Simulation summary

Q: What does PET-OMat-S (machine-learned potential) give for In₃NSb₂ in P3m1, no. 156?
A: The volume per atom is 29.1 A^3/atom.

Task: estimate the DFT (r2SCAN) result for InCdTi₁₀ in C2/m, no. 12 (-1% uniaxial strain along [100]).
Answer: volume per atom 17.7 A^3/atom

Q: What does SevenNet-l3i5 (machine-learned potential) give for Zn₄Ag₃Co in P4/mmm, no. 123?
A: The volume per atom is 15.3 A^3/atom.

Task: estimate the SCAN+rVV10 result for TaNb3Sn2 in Amm2.
Answer: volume per atom 18.8 A^3/atom

Q: What does vdW-DF-C09 give for In₃MgBa in I4̄m2, no. 119 (-0.5% biaxial strain in the (001) plane)?
A: The volume per atom is 28.7 A^3/atom.

Task: estimate the DFT (PBEsol) result for AuGaTe2 in I-42d.
Answer: volume per atom 29.5 A^3/atom

Task: estimate the MACE-MPA-0 (machine-learned potential) result for In₂CuAsSe₂ in I4̄m2, no. 119 (-1.5% biaxial strain in the (001) plane).
Answer: volume per atom 26.6 A^3/atom

Task: estimate the PET-OMAD-S (machine-learned potential) result for WTi2Pt in P4/mmm.
Answer: volume per atom 15.2 A^3/atom

Task: estimate the r2SCAN+rVV10+SOC result for SnGe₃C₆ in I4̄m2, no. 119.
Answer: volume per atom 11.4 A^3/atom

Q: What does PET-OMAD-S (machine-learned potential) give for AgAuSr in P1̄, no. 2?
A: The volume per atom is 24.0 A^3/atom.

When unstrained Sn2Rh (I4/mcm) is measured, the volume is 19.37 Å³/atom (diffraction).
Q: What does PET-MAD-S 1.6 (machine-learned potential) give for Sn₂Rh in Fm3̄m, no. 225 (+1% biaxial strain in the (001) plane)?
A: The volume per atom is 21.4 A^3/atom.

Q: What does DFT (r2SCAN) give for Pd₃CuW₂ in Pmm2, no. 25?
A: The volume per atom is 14.4 A^3/atom.

Experimentally, AlN (P63mc) has a volume of 10.43 Å³/atom (diffraction).
Q: What does PBEsol+D3(BJ) give for w-aluminum nitride?
A: The volume per atom is 10.3 A^3/atom.

Q: What does DFT (PBEsol) give for Ca₄N₂ClI in P6̄m2, no. 187 (-2% uniaxial strain along [11-20])?
A: The volume per atom is 20.0 A^3/atom.

Q: What does DFT (PBEsol) give for FeIn₂Cu₃S₆ in C2, no. 5 (remark: not the ground state)?
A: The volume per atom is 19.5 A^3/atom.

Task: estimate the DFT (r2SCAN) result for Zn₃CuIr₂ in Cmmm, no. 65.
Answer: volume per atom 13.3 A^3/atom

Task: estimate the PET-OMat-S (machine-learned potential) result for Al₆Co₄RhAg in I4/mmm, no. 139.
Answer: volume per atom 12.7 A^3/atom

Q: What does DFT-LDA give for SnSc₂Se in R3̄m, no. 166?
A: The volume per atom is 20.9 A^3/atom.

Experiment gives InRh (Pm-3m) a volume of 16.32 Å³/atom (diffraction).
Task: estimate the HISS result for CsCl-type InRh.
Answer: volume per atom 16.1 A^3/atom

Task: estimate the SCAN+rVV10 result for sodium bismuth sulfide in R3̄m, no. 166.
Answer: volume per atom 30.0 A^3/atom

Q: What does DFT (PBEsol) give for BaNaSb in F4̄3m, no. 216?
A: The volume per atom is 39.9 A^3/atom.

Task: estimate the vdW-DF2 result for Ge₂Si₃ in Cm, no. 8.
Answer: volume per atom 23.0 A^3/atom

Task: estimate the DFT (PBEsol) result for AlYTe₃ in P2₁/m, no. 11.
Answer: volume per atom 34.4 A^3/atom

Task: estimate the rVV10 result for SeAsPO₆F₂ in P3, no. 143.
Answer: volume per atom 13.9 A^3/atom